Computed values

Compound & Symmetry & Case & Method & Remark & Result & observed \\
\hline
rock-salt LaN & Fm-3m & at 6 GPa & DFT-LDA & - & cell volume per atom 17.0 A^3/atom & LaN (Fm-3m) at ambient pressure: volume = 18.30 Å³/atom (diffraction) \\
LaMn$_{2}$GeSi & I4mm & +1.5% biaxial strain in the (001) plane, other dimensions held & PBEsol+DMFT & - & long-time d-shell moment in the paramagnet (maximum over sites) 2.266 μ_B; largest instantaneous d-shell moment m$_{inst}$ 2.833 μ_B & - \\
HgSnSTe & R3m & - & GGA-PBEsol & - & D(E) averaged from about 0.2 eV below to about 0.2 eV above E$_{F}$ 0.261 states/eV per atom & - \\
ScZn$_{3}$AlO$_{6}$ & R3m & - & M08-SO & - & calculated band-gap energy 6.58 eV & - \\
Ag$_{4}$Au$_{5}$Pd & P2/m & - & GGA-PBEsol & - & bulk modulus 155 GPa & - \\
AgSc$_{2}$AlO$_{5}$ & P3m1 & - & r2SCAN+rVV10 & - & density ρ 4.745 g/cm^3; ⟨d$_{NN}$⟩ 2.049 angstrom; a 3.108 angstrom; c 12.75 angstrom; mean bond length between the Ag site and its 3 nearest neighbours 2.366 angstrom & - \\
SbInPAs & R3m & at 4 GPa & OFR2 & - & D(E) averaged from about 0.2 eV below to about 0.2 eV above E$_{F}$ 0.217 states/eV per atom; avg. Fermi velocity v$_{F}$ 5.445 10⁵ m/s & - \\
AgScSe$_{2}$ & P3m1 & - & DFT-LDA & doubtful: it includes the strain energy of another functional's geometry & formation energy -1.02 eV atom⁻¹ & - \\
TaV2Cr4Mo & Pmmm & - & HSE & - & calculated band-gap energy 0.00 eV & - \\
wurtzite GaAs & P63mc & +3% biaxial strain in the (11-20) plane, other dimensions held & bond-order (force field) & - & strain-induced change in total energy 21.57 meV per atom; ⟨σ$_{∥}$⟩ (tension positive) 4.776 GPa & - \\
BaLa$_{2}$O$_{2}$ & I4/mmm & - & r²SCAN & doubtful: the average over energy may be far from the value at the Fermi level itself, and can even change the other way & D(E) averaged from about 0.2 eV below to about 0.2 eV above E$_{F}$ 0.873 states/eV per atom & - \\
ordered Mg$_{0.25}$Cd$_{0.75}$O & Cmmm & Immm order & N12 & - & formation energy -1.34 eV atom⁻¹ & - \\
Rb2KCu3As2 & R-3m & - & HSE & - & strong-absorption onset (α = 10 μm⁻¹) 2.709 eV; 589 nm reflectivity 22.47 %; RI at 589 nm 2.803; imaginary part of the refractive index at 589 nm 0.004; RI at 193 nm 1.315; imaginary part of the refractive index at 193 nm 1.299 & - \\
ordered In$_{0.75}$Al$_{0.25}$P$_{0.5}$Sb$_{0.5}$ & P3m1 & - & r²SCAN & - & cell volume per atom 28.8 A^3/atom & - \\
B2 PdCu & Pm-3m & - & AM05 & - & C$_{44}$ 113.3 GPa; VRH Poisson's ratio 0.365 & - \\
SbAlF$_{6}$ & R-3 & - & PET-OMat-S (machine-learned potential) & without LO-TO splitting & maximum zone-center phonon frequency (no LO-TO splitting) 584 cm⁻¹ & - \\